{"formula": "Co3AgCu3", "sg": "I4mm", "xc": "PET-OMat-S (machine-learned potential)", "formation energy per atom [eV/atom]": 0.11}
{"formula": "InSbSe2", "sg": "C2/m", "xc": "HSE", "computed band gap [eV]": 0.71}
{"formula": "ZnCN2", "sg": "R-3m", "xc": "HSE12", "computed band gap [eV]": 3.82, "experiment": "ZnCN2 (I-42d): band gap 4.32 eV (indirect gap)"}
{"formula": "NbPt", "sg": "R-3m", "xc": "LDA", "remark": "doubtful: it includes the strain energy of another functional's geometry", "relative energy E_rel (reference: Pmma structure) [meV/atom]": 311.9}
{"formula": "Pd7Au", "sg": "Fm-3m", "xc": "r²SCAN", "electronic DOS in a window of about ±0.2 eV centered on the Fermi energy [states/eV per atom]": 1.778, "G_Hill [GPa]": 36.64, "VRH Young's modulus [GPa]": 103.0, "elastic constant C11 [GPa]": 201.1, "elastic constant C12 [GPa]": 170.2, "elastic constant C44 [GPa]": 64.53}
{"formula": "Li2MgCoN2", "sg": "R3m", "xc": "HSE", "remark": "not the ground state", "maximum local spin moment [μB]": 2.498}
{"formula": "Sc5InN6", "sg": "P4/mmm", "case": "(001) in-plane biaxial strain of -1%", "xc": "GGA-PBEsol", "V/N [Å³/atom]": 11.2}
{"formula": "Mn6CoNi", "sg": "P-6m2", "xc": "v2-sregTM", "remark": "doubtful", "electronic DOS in a window of about ±0.2 eV centered on the Fermi energy [states/eV per atom]": 1.128, "near-E_F spin polarization [%]": 5.61, "maximum local spin moment [μB]": 0.686}
{"formula": "In3B2As5", "sg": "Imm2", "case": "-1.5% biaxial strain in the (100) plane", "xc": "PET-OMAD-S (machine-learned potential)", "strain energy per atom [meV/atom]": 4.949, "mean in-plane normal stress in the tension-positive convention [GPa]": -2.491}
{"formula": "SrNiSeO6", "sg": "P312", "xc": "evGW0@r2SCAN", "computed smallest valence-to-conduction band gap at the same k-point [eV]": 3.368}
{"formula": "Pd2Si3Ge", "sg": "Pn-3m", "xc": "MACE-MPA-0 (machine-learned potential)", "frequency of the lowest Γ-point optical mode (negative values denote imaginary frequencies) [cm^-1]": -59.02}
{"formula": "Hf3AuCu2Zn3", "sg": "P-62m", "xc": "optB88-vdW", "remark": "doubtful: it includes the strain energy of another functional's geometry", "formation energy per atom [eV/atom]": -0.26}
{"formula": "C2H6Hg", "sg": "P21/c", "case": "under +1.12% shear between [001] and [010]", "xc": "HSE06+BSE", "electron–hole binding energy of the lowest direct excitonic state [eV]": 1.327, "energy of the lowest optically active exciton [eV]": 4.543, "refractive index at 589 nm including excitonic effects": 1.898}
{"formula": "Ba2PdNiSb2", "sg": "P-6m2", "case": "-1.2% biaxial strain in the (0001) plane", "xc": "HSE", "computed band gap [eV]": 0.00}
{"formula": "La2CI2", "sg": "P-3m1", "xc": "rev-vdW-DF2", "remark": "doubtful: the gap is so narrow that the bands may be inverted", "harmonic average of the effective mass of holes over crystal directions [m_0]": 1.615}
{"formula": "La2PdGa3", "sg": "Fmmm", "xc": "rMS-RPBEl", "computed band gap [eV]": 0.00}